With PET-MAD-S 1.6 (machine-learned potential), we obtain for monoclinic Ta2Nb7 [#12] a mean atomic volume of 18.2 Å3/atom. With PET-OMat-S (machine-learned potential), we obtain for tetragonal Pd4S [#114] (+3.6% uniaxial strain along [100]) a lowest q = 0 optical phonon frequency ν_opt (minus sign if imaginary) of 45.25 cm^-1. With LDA, we obtain for tetragonal MgZrZn [#129] a mean atomic volume of 18.4 Å3/atom. Calculations on full-Heusler VRu2Si (at 7.5 GPa) with LAK (remark: not the ground state) yield a density of states within about 0.2 eV of the Fermi energy of 0.529 states/eV per atom, a ⟨v_F⟩ of 2.200 10⁵ m/s, a DOS spin polarization near E_F of 99.64 % and a largest local spin magnetic moment μ_spin of 1.046 μB. Calculations on tetragonal PtAu2Zn [#99] (on the lattice of NiAu2Zn) with r2SCAN-L yield a calculated band gap of 0.00 eV. Calculations on monoclinic ordered In0.625Al0.375P [#8] with PBEsol yield a hole effective mass m_h* harmonically averaged over directions of 0.239 m₀, a G_H of 36.54 GPa, a Hill-averaged Young's modulus of 94.05 GPa, a Poisson's ratio (Voigt–Reuss–Hill average) of 0.287 and an empirically estimated Vickers hardness of 5.517 GPa. With HSE06, we obtain for cubic AgAl7 [#225] a calculated band gap of 0.00 eV. With PET-OMat-S (machine-learned potential), we obtain for TiIrRuAl6 [P4mm] a ΔH_f of -0.43 eV per atom. With PET-OMAD-S (machine-learned potential), we obtain for monoclinic Sc4Ga5Si3 [#8] (remark: doubtful: the cell and its end members may not have kept one structure) a mixing enthalpy with respect to Cmcm ScSi2 and Cmcm ScGa2 of 37.79 meV per atom. With SG4, we obtain for tetragonal ordered BeSn0.5Si0.5P2 [#82] a mean atomic volume of 17.8 Å3/atom. Calculations on rhombohedral SiP [#160] (+3% uniaxial strain along [1-100], other dimensions held) with r2SCAN+D3(BJ) yield a calculated band gap of 0.23 eV. In the lab, unstrained SiP (Cmc21) shows a band gap of 1.71 eV. With SevenNet-l3i5 (machine-learned potential), we obtain for tetragonal Rb5AgSOTe [#99] a bulk modulus K of 15 GPa. Calculations on monoclinic CuScO2 [#12] with rigid-ion Morse (force field) yield a mean atomic volume of 12.7 Å3/atom. Experiment gives CuScO2 (P63/mmc) a volume of 12.79 Å³/atom (300 K, diffraction). With HSE06, we obtain for monoclinic ordered Ca0.5Sr0.5SbAs [#6] a calculated band gap of 0.00 eV. Calculations on rhombohedral ordered CdS0.25Se0.75 [#160] with r²SCAN (remark: without LO-TO splitting) yield a highest-frequency Γ mode without LO–TO splitting of 274 cm^-1. With PBEsol, we obtain for tetragonal LaNi2B2C [#139] a lowest q = 0 optical phonon frequency ν_opt (minus sign if imaginary) of 142.4 cm^-1. Calculations on half-Heusler MgPtSb with PBEsol+SOC yield a density of states within about 0.2 eV of the Fermi energy of 0.399 states/eV per atom and a ⟨v_F⟩ of 7.687 10⁵ m/s. Calculations on Ruddlesden–Popper Sr3Ti2O7 [#139] (-0.8% biaxial strain in the (001) plane) with rigid-ion Morse (force field) yield a mean atomic volume of 13.0 Å3/atom. Experimentally, unstrained Sr3Ti2O7 (I4/mmm) has a volume of 12.92 Å³/atom (diffraction). Calculations on CdHg2ZnTe4 [P-4m2] (+2% biaxial strain in the (110) plane) with B1WC yield a calculated E_g^dir of 0.529 eV. With PBEsol, we obtain for orthorhombic KAuH2 [#71] an average electron effective mass of 0.34 m₀. Calculations on tetragonal BaMoO4 (+0.8% uniaxial strain along [100]) with mBJ yield a calculated E_g^dir of 4.734 eV. In experiments on unstrained BaMoO4 (scheelite, I41/a), the optical gap is 4.47 eV (powder, ball-milled 30 min at 850 rpm, crystallite size 27 nm, UV-Vis absorption). Calculations on rhombohedral GeSbTe3 [#160] (-1.6% uniaxial strain along [1-100]) with r2SCAN+rVV10 (remark: without LO-TO splitting) yield a highest-frequency Γ mode without LO–TO splitting of 195 cm^-1. Calculations on KMgCuSe2 [P2/c] with LDA yield a calculated band gap of 2.00 eV. With HSE06, we obtain for rock-salt YN (+1% biaxial strain in the (001) plane) a calculated band gap of 1.04 eV. Experiment gives unstrained YN (Fm-3m) a band gap of 1.5 eV. With r²SCAN, we obtain for rhombohedral ReB2 [#166] (+1.6% biaxial strain in the (10-10) plane) a mean atomic volume of 9.1 Å3/atom. Measurements on unstrained ReB2 (P63/mmc) find a volume of 9.08 Å³/atom (diffraction). With HSE06, we obtain for cubic HfRhCo4 [#216] a ΔH_f of -0.34 eV per atom. Calculations on orthorhombic SrRuNi [#74] with SCAN (remark: doubtful: it includes the strain energy of another functional's geometry) yield a ΔH_f of 0.19 eV per atom. Calculations on RbAlSi [P-6m2] with GAM yield a bulk modulus K of 33 GPa. Calculations on α′-Ag3In (-1% uniaxial strain along [111]) with PET-OMAD-S (machine-learned potential) (remark: without LO-TO splitting) yield a highest-frequency Γ mode without LO–TO splitting of 159 cm^-1. Calculations on orthorhombic RbKAlF5 [#47] with r2SCAN+D3(BJ)-ATM yield a ΔH_f of -3.54 eV per atom. Calculations on tetragonal RbN3 [#123] (on the lattice of KN3) with MS1 yield a calculated band gap of 4.28 eV. With PET-MAD-S 1.6 (machine-learned potential), we obtain for Ti2PtAl5 [Cmmm] a G_H of 78.25 GPa, a Hill-averaged Young's modulus of 193.8 GPa, a Poisson's ratio (Voigt–Reuss–Hill average) of 0.238, a polycrystalline P-wave velocity of 6.236 km s⁻¹, a speed of sound (shear waves, polycrystal) of 3.655 km s⁻¹ and an elastic-constant Debye temperature T_D of 488.2 K.